Computed values

Task: estimate the BEEF-vdW result for Pt<sub>3</sub>Au in P4/mmm.
Answer: V/N 16.6 A^3/atom

Q: What does HSE06 give for Mo<sub>2</sub>TiSi<sub>3</sub> in Amm2 (+1.5% [010] uniaxial strain)?
A: The V/N is 14.2 A^3/atom.

Q: What does rev-vdW-DF2 give for cubic diamond (C) (+1.2% [111] uniaxial strain)?
A: The V/N is 5.8 A^3/atom.
As measured, unstrained C (Fd-3m) has a volume of 5.67 Å³/atom (313 K, diffraction).

Q: What does PBEsol+D3 give for Zn<sub>2</sub>SeS in Cm?
A: The V/N is 20.6 A^3/atom.

Q: What does TM give for CuHg<sub>2</sub>BSe<sub>4</sub> in I-4?
A: The V/N is 22.1 A^3/atom.

Q: What does HSE06 give for AgScIrPt in F-43m?
A: The V/N is 16.4 A^3/atom.

Task: estimate the PBEsol result for BeZnCd<sub>2</sub>SeTe<sub>3</sub> in Amm2.
Answer: V/N 27.8 A^3/atom

Q: What does LDA give for Ti<sub>3</sub>CN<sub>2</sub> in I4/mmm?
A: The V/N is 9.3 A^3/atom.

Task: estimate the HSEsol result for BaCaPd<sub>4</sub>Zn<sub>4</sub> in Cmmm.
Answer: V/N 19.6 A^3/atom

Q: What does PBEsol give for CsKRb<sub>2</sub>Li<sub>4</sub>Te<sub>4</sub> in I4mm?
A: The V/N is 31.5 A^3/atom.

Task: estimate the r2SCAN result for Ga<sub>2</sub>Al<sub>2</sub>B<sub>3</sub>P<sub>7</sub> in Imm2.
Answer: V/N 16.3 A^3/atom

Q: What does r2SCAN+D3(BJ) give for PSF3 in Pmn21 (at 0.5 GPa) (remark: doubtful: two programs disagree under rVV10)?
A: The V/N is 17.4 A^3/atom.

Task: estimate the OFR2 result for TaRu<sub>5</sub> in P-62m.
Answer: V/N 14.1 A^3/atom

Task: estimate the HSE06 result for Ba<sub>3</sub>Sr<sub>3</sub>P<sub>3</sub>ICl<sub>2</sub> in Cm (-3.6% biaxial strain parallel to (001)).
Answer: V/N 33.2 A^3/atom

Task: estimate the MACE-MPA-0 (machine-learned potential) result for weberite Sr<sub>2</sub>Sb<sub>2</sub>O<sub>7</sub>.
Answer: V/N 14.1 A^3/atom

Q: What does MS1 give for Pb3ZnSTeSe2 in Amm2?
A: The V/N is 30.1 A^3/atom.

Task: estimate the HSE06 result for BaTiPb2O6 in P4mm.
Answer: V/N 14.7 A^3/atom

Q: What does PBEsol give for Ni<sub>4</sub>Ag in R-3m?
A: The V/N is 11.7 A^3/atom.

Q: What does PBEsol give for CsBa<sub>2</sub>O<sub>6</sub>I in R3 (remark: doubtful)?
A: The V/N is 19.9 A^3/atom.

Task: estimate the r2SCAN result for HfCuP in P-6m2.
Answer: V/N 14.7 A^3/atom

Task: estimate the HISS result for MnWB<sub>4</sub> in Immm (remark: doubtful).
Answer: V/N 8.7 A^3/atom

Task: estimate the HSE12 result for LaYCo in Immm (+1.6% [100] uniaxial strain).
Answer: V/N 26.4 A^3/atom

Q: What does r2SCAN give for Ca<sub>2</sub>SnSe<sub>2</sub>S in Imm2 (+0.75% biaxial strain parallel to (001))?
A: The V/N is 26.1 A^3/atom.

Q: What does bond-order (force field) give for Cd<sub>6</sub>Te<sub>5</sub>Se in Cm?
A: The V/N is 32.9 A^3/atom.

Task: estimate the mBEEF result for BeZnTe<sub>2</sub> in R3m (+1.2% biaxial strain parallel to (0001)).
Answer: V/N 26.1 A^3/atom

Q: What does r2SCAN give for InGeGaSe3 in Fmm2, no. 42?
A: The V/N is 23.2 A^3/atom.

Q: What does MACE-MPA-0 (machine-learned potential) give for PtNiCuAl3 in P3m1 (+1.2% uniaxial strain along [1-100])?
A: The V/N is 13.2 A^3/atom.

Task: estimate the PBEsol result for PbMg<sub>2</sub>S<sub>2</sub>Se in Cmc2<sub>1</sub>.
Answer: V/N 26.5 A^3/atom

Task: estimate the r2SCAN result for AlPtCu<sub>4</sub> in F-43m.
Answer: V/N 12.6 A^3/atom

Task: estimate the HSE06 result for RbCrS<sub>2</sub> in R3m (+1% biaxial strain parallel to (10-10)).
Answer: V/N 21.9 A^3/atom

Task: estimate the r2SCAN+SOC result for Ta<sub>5</sub>Rh in P4/mmm (-1% biaxial strain parallel to (001)).
Answer: V/N 17.1 A^3/atom

Task: estimate the PET-OMat-S (machine-learned potential) result for WNi<sub>6</sub>Zn in P4/mmm (-1% biaxial strain parallel to (001)).
Answer: V/N 11.5 A^3/atom